* Sc₃Zn₄Si₂ (P6̄2m, hexagonal): PET-OMAD-S (machine-learned potential) volume 16 Å³ per atom
* bcc vanadium, biaxial ε_∥ = -2%, (111) plane: r2SCAN volume 13 Å³ per atom; vs expt.: unstrained V (Im-3m): volume = 13.83 Å³/atom (298 K, diffraction)
* beta-cristobalite silica (I4̄2d, tetragonal): non-SCC DFTB (tight binding) volume 14 Å³ per atom; vs expt.: SiO2 (P3221): volume = 12.56 Å³/atom (diffraction)
* titanium dioxide(B) (C2/m, monoclinic), uniaxially strained by -0.5% along [100]: CHGNet 0.3.0 (machine-learned potential) volume 12 Å³ per atom; vs expt.: unstrained TiO2 (P42/mnm): volume = 10.39 Å³/atom (300 K, diffraction)
* YPo (R-3m): PBEsol volume 31 Å³ per atom; vs expt.: YPo (Fm-3m): volume = 30.53 Å³/atom (diffraction)
* Y3Pd2Sn7 (R-3m): MACE-MPA-0 (machine-learned potential) volume 25 Å³ per atom
* NiAs-type PtSn: MS-PBEl volume 20 Å³ per atom; vs expt.: volume = 19.81 Å³/atom (diffraction)
* NbAu (P4/mmm, tetragonal), biaxial ε_∥ = +1%, (001) plane: HISS volume 17 Å³ per atom
* PtTi (P2₁3, cubic): PBEsol volume 16 Å³ per atom; vs expt.: PtTi (Pm-3m): volume = 16.26 Å³/atom (diffraction)
* TiTa₂W₅ (Pm, monoclinic): r2SCAN volume 16 Å³ per atom
* C₁₄N₂H₆SeS (P1, triclinic): r2SCAN+D4 volume 11 Å³ per atom
* β-HgS (F-43m), -1.2% uniaxial strain along [111]: PET-OMat-S+D3(BJ) (machine-learned potential) volume 26 Å³ per atom; vs expt.: unstrained HgS (F-43m): volume = 25.05 Å³/atom (diffraction)